First-principles data

Mg2PN3 in Cmc21, +1.5% uniaxial strain along [001]
functional: r2SCAN
V/N: 10.8 Å³/atom
expt.: unstrained Mg2PN3 (Cmc21): volume = 10.87 Å³/atom (diffraction)

CoPd4In5 in No. 123
functional: BEEF-vdW
magnetic moment: 0.07 μB/atom

trifluoroiodomethane in No. 36, +0.75% (010) biaxial strain
functional: r2SCAN+D3(BJ)
E_strain: -0.332 meV per atom
mean in-plane stress (negative in compression): 0.109 GPa

NbVRu3Si2 in No. 160, +3% (0001) biaxial strain
functional: LDA
DOS within ~0.2 eV of EF: 0.128 states/eV per atom

LaAg2BiS4 in P2/m
functional: HSE06
calculated lowest direct bandgap: 1.827 eV

Ni2AuAgIn2 in No. 38
functional: PBEsol
V/N: 17.8 Å³/atom

NaMoIn2F6 in No. 225
functional: mBJ
electron effective mass m*: 0.54 m0

BaSbO3 in C2/m
functional: SevenNet-l3i5 (machine-learned potential)
G_Hill: 38.57 GPa
Young's modulus (Voigt–Reuss–Hill average): 104.3 GPa
polycrystalline Poisson's ratio ν (Hill average): 0.351
polycrystalline longitudinal elastic wave velocity vl: 5.104 km s⁻¹
vt (polycrystal): 2.442 km s⁻¹
ΘD (elastic): 326.1 K

beta-CuCNS in R3m
functional: HSEsol
calculated band gap Eg: 3.42 eV
expt.: band gap = 3.6 eV (beta, hexagonal (rhombohedral), powder, UV-visible absorption)

Ni4IrCu2 in C2/m
functional: HSE12s
DOS within ~0.2 eV of EF: 0.618 states/eV per atom

niobium dioxide in No. 61
functional: r2SCAN
enthalpy of formation: -2.77 eV/atom
expt.: NbO2 (I41/a): formation enthalpy = -796.2 kJ/mol (298 K)

CaRhO6Br in P312, -2.4% biaxial strain in the (0001) plane
functional: HSE06
calculated band gap Eg: 2.73 eV

Rb2CaBr2I2 in No. 139
functional: r2SCAN
incompressibility: 15 GPa

rock-salt yttrium nitride in No. 225, +0.8% (110) biaxial strain
functional: r2SCAN
calculated lowest direct bandgap: 0.995 eV
expt.: unstrained YN (Fm-3m): smallest direct gap = 1.45 eV (powder, optical absorption edge)

NiAgCuAl in No. 47, +3% (001) biaxial strain
functional: r2SCAN
a: 3.623 angstrom
unit-cell parameter b: 3.896 angstrom
unit cell dimension c: 3.810 angstrom
calculated density: 7.938 g/cm³
average nearest-neighbour interatomic distance: 2.629 angstrom
distance from nickel to the closest atom in its first coordination shell: 2.629 angstrom

Sc2TiN3 in No. 63
functional: r2SCAN
remark: doubtful
energy relative to the ordered I4/mmm structure: -0.116 meV per atom

Co2Cu4AgPt in No. 25
functional: EAM (force field)
frequency of the lowest Γ-point optical mode (negative values denote imaginary frequencies): 44.46 cm⁻¹

CuFeBr2I2 in No. 1, -1% (010) biaxial strain
functional: r2SCAN+rVV10
maximum site-projected spin moment: 3.710 μB
E_strain: 0.607 meV per atom
mean in-plane stress (negative in compression): -0.308 GPa

TaSn2Se4Te2 in P3m1
functional: r2SCAN+D3(BJ)
V/N: 26.9 Å³/atom

Hf2PdNiSi4 in No. 6
functional: optB88-vdW
calculated band gap Eg: 0.00 eV

ScGe2 in Cmcm, -2.4% biaxial strain in the (001) plane, other dimensions held
functional: HSE06
DOS within ~0.2 eV of EF: 0.285 states/eV per atom
E_strain: 13.87 meV per atom
mean in-plane stress (negative in compression): -5.461 GPa

Ta2MoSi2C5 in No. 156, P3m1-ordered, unlike-pair fraction 0%
functional: rMS-RPBEl
remark: doubtful: it includes the strain energy of another functional's geometry
enthalpy of formation: 0.10 eV/atom

Mg2MoO5 in No. 5
functional: CHGNet 0.3.0 (machine-learned potential)
frequency of the lowest Γ-point optical mode (negative values denote imaginary frequencies): 73.19 cm⁻¹

Ti4Si5Ge3 in No. 8
functional: revTPSS
DOS within ~0.4 eV of EF: 0.313 states/eV per atom

Co5CuP in No. 123
functional: optPBE-vdW
magnetic moment: 0.87 μB/atom

barium zirconate in No. 140
functional: r2SCAN
electron effective mass m*: 0.52 m0

Pb2Zn2Se3Te in No. 5
functional: PBEsol
remark: doubtful
hole effective mass (harmonic mean over directions): 0.578 m0

PdFe2Te4 in No. 12
functional: PET-OMat-S (machine-learned potential)
enthalpy of formation: -0.12 eV/atom

CaLaIrCo in Amm2
functional: PBEsol
calculated density: 7.805 g/cm³
average nearest-neighbour interatomic distance: 2.600 angstrom
a: 4.214 angstrom
unit-cell parameter b: 4.293 angstrom
unit cell dimension c: 10.12 angstrom
mean bond length between the Co site and its 2 nearest neighbours: 2.308 angstrom

LuAlC in No. 63, at the lattice parameters of YAlC
functional: r2SCAN
DOS within ~0.2 eV of EF: 0.112 states/eV per atom

SnV4CGe4 in No. 119, at the lattice parameters of SnSi4CGe4
functional: PBEsol
magnetic moment: 0.31 μB/atom

Sb2TeO6 in Ccce
functional: r2SCAN
calculated band gap Eg: 1.39 eV